Calculated properties

In the lab, SnS (Pnma) at ambient pressure shows a thermal conductivity of 1.918 W/(m K) (polycrystal, 99% dense, 323 K, total conductivity from thermal diffusivity). PET-OMAD-S (machine-learned potential) predicts that α-SnS (space group Pnma) (at 2 GPa) has an average κL at 300 K of 2.383 W/(m·K) and an average κL at 300 K (isotopically pure) of 2.413 W/(m·K).
In experiments on unstrained Sr2TiO4 (I4/mmm), the band gap is 3.52 eV (powder, 295 K, diffuse reflectance). HSE06 gives Ruddlesden-Popper strontium orthotitanate (space group I4/mmm, tetragonal) (+2.25% shear strain between [001] and [110]) a calculated VBM–CBM gap of 3.49 eV.
HSE03+SOC predicts that GaPtSi (space group P4/nmm, tetragonal) has a calculated VBM–CBM gap of 0.00 eV.
SCAN+rVV10 gives Ag2CdSnTe4 (space group I-42m) a calculated VBM–CBM gap of 0.00 eV.
GW (G0W0 from HSE06) predicts that half-Heusler NiZrGe (space group F4̄3m, cubic) (+1.5% biaxial strain in the (001) plane) has a calculated smallest direct gap of 1.846 eV.
BLYP gives Ti6Al3CN2 (space group Cm) (remark: doubtful: it includes the strain energy of another functional's geometry) an enthalpy of mixing ΔH_mix from the R3m end members Ti₂AlN and Ti₂AlC of -7.721 meV per atom.
SevenNet-0 (machine-learned potential) predicts that Ba2InAuAs2 (space group P-6m2) has a bulk elastic modulus of 33 GPa.
HSE06 predicts that SnBaK₂I₆ (space group R3, rhombohedral) (-1.6% uniaxial strain along [11-20]) has an average volume per atom of 49.5 A^3/atom.
LDA predicts that VNbB₈ (space group C2/m, monoclinic) has a ΔEf of -0.23 eV atom⁻¹.
r2SCAN gives CaScB4 (space group P6/mmm) a lattice constant a of 3.189 angstrom, a c-axis length of 7.549 angstrom, a crystal density of 3.204 g cm⁻³ and an average nearest-neighbor distance of 2.107 angstrom.
HSE06 predicts that In₄TlI₂Br₃ (space group Imm2, orthorhombic) (remark: doubtful) has an effective mass of electrons of 0.30 mₑ.
TM predicts that Al₃Ta₄ (space group P6/mmm, hexagonal) has a ΔEf of -0.22 eV atom⁻¹.